Computed values

We ran PBE on barium bismuth phosphide (Ba4BiP) (No. 63) and found that its average volume per atom is 41 Å³ per atom.
When copper tin oxide (CuSnO2) (No. 99) is calculated with LDA, the average volume per atom is 14 Å³ per atom.
We ran rigid-ion Morse (force field) on GeSnSi2O8 (P3) and found that its average volume per atom is 19 Å³ per atom.
When B2 ScAl (No. 221) is calculated with SevenNet-l3i5 (machine-learned potential), the average volume per atom is 19 Å³ per atom.
When ordered CuAl0.5In0.5F4 (No. 71) is calculated with SevenNet-l3i5 (machine-learned potential), the average volume per atom is 14 Å³ per atom.
We ran LDA on rock salt YP (No. 225) and found that its average volume per atom is 21 Å³ per atom. When it is measured, the volume is 22.69 Å³/atom (diffraction).
We ran PET-OMAD-S (machine-learned potential) on ordered Cd0.75Zn0.25Te0.25Se0.75 (No. 160) and found that its average volume per atom is 28 Å³ per atom.
We ran Stillinger-Weber (force field) on CdZnSSe (P3m1) and found that its average volume per atom is 24 Å³ per atom.
We ran SevenNet-l3i5+D3(BJ) (machine-learned potential) on m-GaTe and found that its average volume per atom is 29 Å³ per atom. In the lab, it shows a volume of 29.94 Å³/atom (diffraction).
We ran WC on Au3AgCu2Sn2 intermetallic (No. 6) and found that its average volume per atom is 17 Å³ per atom.
When zinc blende InP (No. 216) is calculated with PET-OMat-S (machine-learned potential), the average volume per atom is 26 Å³ per atom. As measured, it has a volume of 25.27 Å³/atom (diffraction).
We ran PBE on ordered Hf0.5Zr0.5C (No. 166) and found that its average volume per atom is 13 Å³ per atom.
When aluminum indium gallium nitride (Al3In2GaN6) (No. 1) is calculated with PBE, the average volume per atom is 12 Å³ per atom.
When PtNi6 (C2/m) is calculated with LDA, the average volume per atom is 11 Å³ per atom.
When Rb2LiRhCl6 (P-3m1) is calculated with PBEsol, the average volume per atom is 25 Å³ per atom.
We ran PBEsol on lead tin oxide (PbSn3O8) (No. 65) and found that its average volume per atom is 13 Å³ per atom.